Calculated properties

At the MS-PBEl level, GaB2As3 (Imm2) shows a V/N of 16.5 Å^3/atom.
At the r2SCAN meta-GGA level, CaCuGaAl₂ (I4mm, tetragonal) shows a V/N of 18.4 Å^3/atom.
According to r2SCAN meta-GGA, germanium ditelluride (Fdd2, orthorhombic) ((001)-plane biaxial strain: -1.5%) has a V/N of 37.7 Å^3/atom.
According to HSE12, VFeBi (P6₃/mmc, hexagonal) (remark: doubtful: the cell isn't fully relaxed) has a V/N of 19.4 Å^3/atom.
According to optPBE-vdW, V₂Si (I4/mcm, tetragonal) has a V/N of 13.4 Å^3/atom.
At the EAM (force field) level, L12 Pt₃Ag (Pm3̄m, cubic) (+1.6% [001] uniaxial strain) shows a V/N of 15.1 Å^3/atom. Experiment gives unstrained Pt3Ag (Pm-3m) a volume of 14.83 Å³/atom (diffraction).
At the r²SCAN+rVV10 level, alpha-arsenic triselenide (-3% [001] uniaxial strain) shows a V/N of 26.1 Å^3/atom. In experiments on unstrained As2Se3 (P21/c), the volume is 25.62 Å³/atom (diffraction).
According to r2SCAN meta-GGA, CsKLi₂ZrSe₄ (P2, monoclinic) has a V/N of 31.0 Å^3/atom.
At the GGA-PBEsol level, TaNb2C (P63/mmc) shows a V/N of 14.9 Å^3/atom.
At the r²SCAN-L level, ZrTiRh (P4/nmm, tetragonal) shows a V/N of 17.4 Å^3/atom.
According to r2SCAN meta-GGA, InGa7P8 (R3m) has a V/N of 20.9 Å^3/atom.
According to MACE-MPA-0 (machine-learned potential), YSi₂Ge₂ (P3̄m1, trigonal) has a V/N of 20.4 Å^3/atom.
At the SOGGA level, HfPtNiGa (F4̄3m, cubic) shows a V/N of 14.9 Å^3/atom.
According to GGA-PBEsol, Sn₄Si₃C (P3m1, trigonal) has a V/N of 24.1 Å^3/atom.
At the SCAN level, ScAlN2 (P4/mmm) (at 4.5 GPa) shows a V/N of 9.8 Å^3/atom.
At the optB88-vdW level, ScTiAg₈ (P4/m, tetragonal) shows a V/N of 17.5 Å^3/atom.
According to GGA-PBEsol, MoPt₅ (Cmmm, orthorhombic) has a V/N of 15.0 Å^3/atom.
According to GGA-PBEsol, HfTaNi₄Si₄ (Cmmm, orthorhombic) (pressurized to 15 GPa) has a V/N of 12.1 Å^3/atom.
According to PET-OMAD-S (machine-learned potential), Ni2AuPb (Fm-3m) has a V/N of 14.9 Å^3/atom.
According to DFT-LDA, GaB2NP2 (P3m1) has a V/N of 11.6 Å^3/atom.
At the HSE06 hybrid DFT level, Cu₄Sn₂Se₃STe₂ (P1, triclinic) shows a V/N of 24.7 Å^3/atom.
According to GGA-PBEsol, TiNb₂Mo₃ (Cmm2, orthorhombic) has a V/N of 16.1 Å^3/atom.
According to GGA-PBEsol, CsCaSb (P4/nmm, tetragonal) has a V/N of 41.9 Å^3/atom.
According to HISS, La₂MgZnN (P4/mmm, tetragonal) has a V/N of 22.8 Å^3/atom.
At the DFT-LDA level, Sc₂TiGaC (P4/mmm, tetragonal) shows a V/N of 15.7 Å^3/atom.
According to DFT-LDA, AuCd-type MoPt ((010)-plane biaxial strain: -2.4%) has a V/N of 14.3 Å^3/atom.
At the HSEsol level, Sc₆YInO₁₂ (R3̄, rhombohedral) shows a V/N of 12.2 Å^3/atom.
According to r2SCAN meta-GGA, LaTaTe₄ (Cmc2₁, orthorhombic) has a V/N of 33.2 Å^3/atom.
At the GGA-PBEsol level, Hf5Cd (P4/mmm) shows a V/N of 21.2 Å^3/atom.
At the GGA-PBEsol level, HfZrSbP (R3m, rhombohedral) shows a V/N of 20.3 Å^3/atom.
At the r2SCAN meta-GGA level, YAg₅As (P4/mmm, tetragonal) shows a V/N of 20.5 Å^3/atom.
At the r2SCAN meta-GGA level, cadmium germanium nitride (I4̄2d, tetragonal) ((001)-plane biaxial strain: -0.8%) shows a V/N of 13.1 Å^3/atom.